First-principles data

crystal; symmetry; system; observed; theory; remark; result
ScNaSSe; #160; -; -; optB88-vdW; -; E_f -1.93 eV atom⁻¹
PbCsI3; #63; -0.8% biaxial strain in the (001) plane; -; B3LYP; -; "computed minimum direct band gap 3.584 eV; median of the energy distribution of optical transitions 5.994 eV"
C3S8; #2; -; -; rVV10; -; E_f 0.08 eV atom⁻¹
LaFe2AlO6; P4/mmm; -; -; r²SCAN; -; net magnetic moment μ 0.70 μ_B/atom
KTP-type TiRbPO5; -; at 10 GPa; -; PBEsol; -; directional harmonic mean hole mass ⟨1/m_h*⟩⁻¹ 1.686 m_e
PtTaS4; #10; at 1 GPa; -; rVV10; -; atomic volume 20.0 Å^3/atom
NiCoFeMn; #119; at 6 GPa; -; PBEsol; -; computed bandgap energy 0.00 eV
GaAu4Ca2Ge3; #115; -0.5% uniaxial strain along [001]; -; r²SCAN; -; near-Fermi-level density of states (DOS, window half-width ≈ 0.2 eV) 0.396 states/eV per atom
Au2SnSb2; R-3m; -; -; HSE06; -; computed bandgap energy 0.00 eV
Sn2NiCuAg4; #6; +1% uniaxial strain along [100], other dimensions held; -; r²SCAN; -; "mean NN distance 2.690 Å; minimum first-shell distance around Cu 2.656 Å; largest Cu–ligand distance in the first coordination shell 3.294 Å"
ZrNa2Cs2Se4; #21; -; -; PBEsol; without LO-TO splitting; maximum zone-center phonon frequency (no LO-TO splitting) 288 cm-1
Ni2Nb; #71; +2.4% shear strain between [001] and [100]; -; r²SCAN; -; "near-Fermi-level density of states (DOS, window half-width ≈ 0.2 eV) 0.701 states/eV per atom; mean Fermi speed 3.966 10⁵ m/s; energy difference ΔE with respect to the unstrained lattice 1.164 meV/atom; shear stress component 1.160 GPa"
NaHSe; C2/m; -; -; HSE06+BSE; -; "E_b (lowest direct exciton) 0.772 eV; spectral position of the lowest-energy bright exciton 2.701 eV; energy at which optical absorption first reaches 10 per micrometre 2.613 eV; reflectivity at 589 nm 13.12 %; real refractive index (589 nm) 2.136"
alpha-NiMoO4; C2/m; +2.4% biaxial strain in the (100) plane, other dimensions held; unstrained NiMoO4 (C2/m): band gap 2.2 eV; r2SCAN+rVV10; -; computed bandgap energy 2.34 eV
Ga2Te3; #109; -; Ga2Te3 (α, F-43m): formation enthalpy -239 kJ/mol; LDA; doubtful: it includes the strain energy of another functional's geometry; E_f -0.21 eV atom⁻¹
ZnTa3N; #63; at 2 GPa; -; HISS; -; near-Fermi-level density of states (DOS, window half-width ≈ 0.2 eV) 0.245 states/eV per atom
BaMgAg2P2O8; P-3; -; -; B1WC; -; computed minimum direct band gap 4.684 eV
Hf2CrMn; Fm-3m; -2% uniaxial strain along [111]; -; PBEsol; -; net magnetic moment μ 0.62 μ_B/atom
CO2; P42/mnm; at 2 GPa; CO2 (solid, Pa-3) at ambient pressure: refractive index 1.41 (at 589 nm); r2SCAN+D3(BJ); -; "energy at which optical absorption first reaches 10 per micrometre 8.305 eV; reflectivity at 589 nm 5.528 %; real refractive index (589 nm) 1.615; absorption index k at 589 nm 0.000; real refractive index (193 nm) 1.864; absorption index k at 193 nm 0.000"
In3NAsSb; #8; -; -; LDA; doubtful: it includes the strain energy of another functional's geometry; energy difference ΔE with respect to the Cm arrangement having 33% dissimilar-atom pairs -0.682 meV/atom
Ga4NiCo2Y; #166; -; -; HSE06; -; "near-Fermi-level density of states (DOS, window half-width ≈ 0.2 eV) 0.372 states/eV per atom; polycrystalline shear modulus in the Voigt-Reuss-Hill approximation 60.79 GPa; Young's modulus E in the Hill approximation 156.1 GPa; C11 240.9 GPa; C12 100.2 GPa; C13 68.16 GPa"
AlCuAgPt; #47; -; -; WC; -; "near-Fermi-level density of states (DOS, window half-width ≈ 0.2 eV) 0.377 states/eV per atom; mean Fermi speed 6.994 10⁵ m/s"
AgSbTe2; #65; -; AgSbTe2 (P4/mmm): volume 27.91 Å³/atom (293 K, diffraction); r²SCAN; -; atomic volume 27.9 Å^3/atom
CsSbF4; C2; -; -; SCAN; doubtful; directional harmonic mean hole mass ⟨1/m_h*⟩⁻¹ 4.857 m_e
AgMoCa2O6; #12; -; -; SCAN; -; computed bandgap energy 0.00 eV
Fe3Ge; Pm-3m; +1% uniaxial strain along [001]; unstrained Fe3Ge (cubic L1_2 (ε1), Pm-3m): saturation moment per atom 1.65 μB (0 K); r²SCAN; -; net magnetic moment μ 1.97 μ_B/atom
MoSi; #198; -; -; vdW-DF-C09; -; near-Fermi-level density of states (DOS, window half-width ≈ 0.2 eV) 0.679 states/eV per atom
ZnNi2AuSc4; #166; -; -; r²SCAN; -; "density 6.706 g/cm3; mean NN distance 2.761 Å; lattice constant a 4.598 Å; c lattice constant 22.70 Å; average Au-site bond length (8 nearest neighbors) 2.836 Å"
MnRhAs; P-62m; spins parallel; -; PBEsol+SOC; -; net magnetic moment μ 1.06 μ_B/atom
TiNaSe4; #14; +2% biaxial strain in the (010) plane; -; DSH; -; computed bandgap energy 2.10 eV
NiInSb; #216; -; -; PBEsol; -; atomic volume 19.7 Å^3/atom
TaNi2B4; Immm; -; -; SevenNet-0 (machine-learned potential); -; compression modulus 245 GPa